Computed values

At the DFT-PBEsol level, Ti$_2$TaC$_3$ (P$\bar{3}$m1, no. 164) shows an atomic volume of 10.3 Å3/atom.
In experiments on unstrained Mo (Im-3m), the volume is 15.57 Å³/atom (diffraction). According to PW91, molybdenum (Mo) (-1.6% (001) biaxial strain) has an atomic volume of 15.5 Å3/atom.
According to DFT-PBEsol, MoZr2C2N (P3m1) has an atomic volume of 11.6 Å3/atom.
At the DFT-PBEsol level, ZrTaC$_2$ (P4/mmm, no. 123) shows an electrical resistivity at 300 K of 16.6 uOhm cm.